Computed values

| Compound | Symmetry | Case | Method | Calculated band gap [eV] | experimental value |
|---|---|---|---|---|---|
| scheelite-type yttrium vanadate | - | - | an optimally tuned hybrid with spin-orbit coupling | 4.82 | YVO4 (I41/amd): band gap = 3.5 eV |
| BiYCa2O6 | P21/c, #14 | - | G0W0 with spin-orbit coupling | 4.43 | - |
| Au3K3Sb2 | R-3m, #166 | - | DFT-HSE06 | 1.39 | - |
| Ga8Zn16Ag7TlS32 | I-42m, #121 | - | r2SCANh | 1.71 | - |
| WCa35N12Te18 | P1, #1 | - | r2SCANh | 1.38 | - |
| WGa15Se40 | P1, #1 | - | DFT-HSE06 | 1.29 | - |
| ordered BaGe0.5Si1.5O5 | P21, #4 | - | r2SCAN+rVV10 | 4.92 | - |
| Sn2Te3 | Pnma, #62 | - | DFT-r2SCAN | 0.00 | - |
| TlPt | P63/mmc, #194 | - | DFT-r2SCAN | 0.00 | - |
| In2SnS4 | C2/m | - | DFT-HSE06 | 0.84 | - |
| zincblende gallium monoarsenide | - | - | r2SCAN+rVV10 | 1.03 | band gap = 1.43 eV (bulk) |
| Ruddlesden-Popper dibarium stannate | I4/mmm, #139 | - | DFT-r2SCAN | 3.42 | - |
| RuNbB | Pmma, #51 | - | DFT-r2SCAN | 0.00 | band gap = 0 eV (a metal, no gap) |
| Ga3CuAs2Te2 | P-4m2, #115 | - | HSE06+D3 | 1.08 | - |
| RuSr4O6 | R-3c, #167 | - | DFT-HSE06 | 1.94 | - |
| MgBa2AsP | Cmc21, #36 | - | DFT-r2SCAN | 1.13 | - |
| GaBa3N3 | P63/m, #176 | - | QSGW | 1.93 | - |
| WVZr | Imma, #74 | - | r2SCAN+rVV10 | 0.00 | - |
| 2H-carborundum | P63mc, #186 | - | DFT-HSE06 | 3.16 | band gap = 3.2 eV (2H) |
| Al2CuMn | P4/mmm, #123 | - | DFT-r2SCAN | 0.00 | - |
| arsenolite (arsenious oxide) | Fd-3m, #227 | start: r²SCAN | GW (G0W0@r2SCAN) | 6.61 | band gap = 4.0 eV (senarmontite type) |
| Y4ZnSi3 | Pmm2 | - | DFT-r2SCAN | 0.00 | - |
| SrP3 | C2/m, #12 | - | DFT-r2SCAN | 0.79 | - |
| CoP2 | P21/c | - | DFT-HSE06 | 0.77 | band gap = 0.34 eV (powder, temperature dependence of resistivity) |
| Ag2KSbS4 | I-42m, #121 | - | HSEsol | 1.50 | - |
| Bi6MoO12 | R-3 | no spin | DFT-r2SCAN | 2.02 | - |
| FeLu8Ge3O20 | P1, #1 | - | DFT-HSE06 | 2.37 | - |
| Mg4TeSe3 | R3m | - | QSGW | 3.92 | - |
| ZnCdAsBr | Pmma, #51 | - | DFT-HSE06 | 1.97 | - |
| Nb3Se2 | P-3m1, #164 | - | rev-vdW-DF2 | 0.00 | - |
| Sn7CoZn8Cu16Se24S8 | P1, #1 | - | DFT-HSE06 | 0.00 | - |
| Ca2BiMnO6 | Cmc21 | - | DFT-r2SCAN | 1.75 | - |